First-principles data

We ran r2SCAN on Nb$_2$CGa MAX phase and found that its density of states within about 0.2 eV of the Fermi level is 0.420 states/eV per atom.
When γ-SnF$_2$ (+2% (001) biaxial strain, out-of-plane dimension fixed) is calculated with PBEsol, the calculated band gap is 3.09 eV.
We ran HSEsol on ordered AlTe$_{0.25}$Se$_{0.5}$S$_{0.25}$ [P3m1] (cell parameters taken from Ga$_4$TeSe$_2$S) and found that its calculated smallest direct gap is 2.137 eV.
We ran PBEsol on ordered Na$_{0.5}$Li$_{0.5}$Se [P3m1] (remark: doubtful: the gap is so narrow that the bands may be inverted) and found that its hole mass (harmonic mean over directions) is 0.919 m_e.
We ran PET-OMat-S (machine-learned potential) on MoSi$_2$C$_3$ [P3m1] (biaxially strained by +1.5% in the (0001) plane) and found that its volume is 11.5 Å³ per atom.
When GeSi2 [P3m1] is calculated with Tersoff (force field), the volume is 20.8 Å³ per atom.
When MoTiNb$_2$Ta$_2$N$_6$ [P-6] is calculated with SevenNet-0 (machine-learned potential), the shear modulus (Hill average) is 56.16 GPa, the Young's modulus (Hill average) is 157.0 GPa, the elastic constant C11 is 288.0 GPa, the elastic constant C12 is 230.8 GPa, the elastic constant C13 is 219.0 GPa and the elastic constant C33 is 424.2 GPa.
We ran optB88-vdW on ZnMg$_2$O$_3$ [I4/mmm] and found that its volume is 9.8 Å³ per atom.
When Pb$_4$Li$_9$ [P6$_3$/mmc] is calculated with MACE-MPA-0 (machine-learned potential), the volume is 20.5 Å³ per atom.
When ordered NbW$_{0.5}$Mo$_{0.5}$ [P2/m] (biaxially strained by -1.2% in the (100) plane) is calculated with LDA, the density of states within about 0.2 eV of the Fermi level is 0.587 states/eV per atom, the mean Fermi velocity is 6.794 10⁵ m/s, the energy relative to the unstrained cell is 4.037 meV/atom and the mean in-plane stress, positive in tension is -3.328 GPa.
We ran PBEsol on B1 CaSe ([001], [110] shear strain component = +1.12%) and found that its lowest optical phonon at the zone centre (negative if imaginary) is 181.2 cm⁻¹, its mean electronic relative permittivity is 5.842 and its long-wavelength refractive index (mean over directions) is 2.417. When unstrained CaSe (B1, Fm-3m) is measured, the refractive index is 2.274 (at 589 nm). When unstrained CaSe (rock-salt, Fm-3m) is measured, the electronic permittivity is 5.1.
We ran PBEsol on NiAs-type BeS and found that its density is 2.831 g/cm³, its mean distance to the nearest neighbour is 2.293 Å, its lattice constant a is 3.269 Å, its lattice constant c is 5.206 Å and its shortest distance from Be to another atom is 2.293 Å. Experiment gives BeS (cubic, F-43m) a density of 2.36 g/cm³ (298 K).
We ran PBEsol on ordered AlP$_{0.6}$As$_{0.4}$ [R3m] and found that its mean electron mass is 0.32 electron masses.
When Cu$_3$PSb [P3m1] (at 2 gigapascals) is calculated with PBEsol, the density of states within about 0.2 eV of the Fermi level is 0.524 states/eV per atom.
When Mo$_3$VGe$_4$Si$_4$ [Imm2] is calculated with revTPSS, the energy of formation is -0.46 eV per atom.
We ran rSCAN on TiSi [Cmmm] (+1% [100] uniaxial strain) and found that its density of states within about 0.2 eV of the Fermi level is 0.513 states/eV per atom.
We ran PBE on BiCuCa$_2$O$_4$ [P4/mmm] (remark: without LO-TO splitting) and found that its top optical phonon is 512 cm⁻¹.
When beta-InSe [P6$_3$/mmc] is calculated with PET-OMat-S+D3(BJ) (machine-learned potential), the volume is 29.5 Å³ per atom.
We ran LDA on MoTaN$_2$ [P4/mmm] (remark: without LO-TO splitting) and found that its top optical phonon is 490 cm⁻¹.
We ran HSE06@PBE on a sheet of WTe2 (-3% uniaxial strain along a shortest lattice vector) (remark: doubtful: the step to a band edge, which was taken from another method's bands, may not hold here) and found that its calculated smallest direct gap is 1.943 eV.
We ran PBE+U on Pt$_2$FeCa$_7$O$_{12}$ [R32] and found that its lattice constant a is 9.365 Å and its lattice constant c is 11.18 Å.
When ordered In$_{0.5}$Al$_{0.5}$P$_{0.5}$Sb$_{0.5}$ [Pmm2] (biaxially strained by -0.75% in the (010) plane) is calculated with PBE, the energy relative to the unstrained cell is 1.285 meV/atom and the mean in-plane stress, positive in tension is -0.840 GPa.
When ordered Zr$_{0.5}$Hf$_{0.5}$Si$_{0.5}$Ge$_{0.5}$ [Pmm2] is calculated with optB86b-vdW (remark: doubtful: it includes the strain energy of another functional's geometry), the energy of formation is -0.55 eV per atom.
When NbFeSb [F-43m] (+4.5% uniaxial strain along [001], other dimensions held) is calculated with PBE, the calculated band gap is 0.38 eV. Measurements on unstrained NbFeSb (F-43m) find a band gap of 0.51 eV (at an unstated temperature, from high-temperature transport measurements).